PBEsol run on cubic Na3TaS4 [P-43m] finished: static εr = 3
GFN1-xTB (tight binding) run on 24R-SiC, +1.5% (0001) biaxial strain finished: orientationally averaged effective hole mass (harmonic average) = 0.764 m_e; vs experiment: unstrained SiC (α, hexagonal, P63mc): hole mass = 1 m_e
r²SCAN run on hexagonal Co4NiGe [P-6m2] finished: net magnetic moment μ = 1.2 μB per atom
PET-MAD-S 1.6 (machine-learned potential) run on rhombohedral InBNAs [R3m] finished: bulk modulus B = 118 GPa
HSE06@PBE run on hexagonal BAs [P-6m2] finished: computed minimum direct band gap = 1.090 eV; vs experiment: BAs (zinc blende, F-43m): smallest direct gap = 4.12 eV (300 K, spectroscopic ellipsometry)
RPBE run on HfSeTe, sheet, +1.5% biaxial strain in its plane finished: E_vac − E_VBM = 4.9 eV
r²SCAN run on cubic CoNiSi [F-43m] (remark: doubtful) finished: volume per atom = 13 A^3/atom
PET-MAD-S 1.6 (machine-learned potential) run on Hf4S7Se [R3m] finished: lowest Γ-point phonon frequency excluding acoustic modes (imaginary reported as negative) = 53.87 cm-1
PBEsol run on CuGa5S8 [P-42m], on the lattice of CuGa5Se8 finished: average nearest-neighbor distance = 2.334 angstrom, mean S-site bond distance (CN = 3) = 2.361 angstrom
PBE run on monoclinic ordered Sc0.25Ga0.5Al0.25N [Pm], -1% uniaxial deformation along [010] finished: maximum first-shell bond length around aluminum = 1.942 angstrom, average Poisson strain = 0.261 %
GFN1-xTB (tight binding) run on orthorhombic Ga2AlAs3 [Imm2], +1.5% (001) biaxial strain finished: volume per atom = 24 A^3/atom
PET-OMat-S (machine-learned potential) run on cubic SnSe2 [Fd-3m] finished: enthalpy of formation = -0.3 eV atom⁻¹; vs experiment: SnSe2 (P-3m1): formation enthalpy = -124.7 kJ/mol (298 K)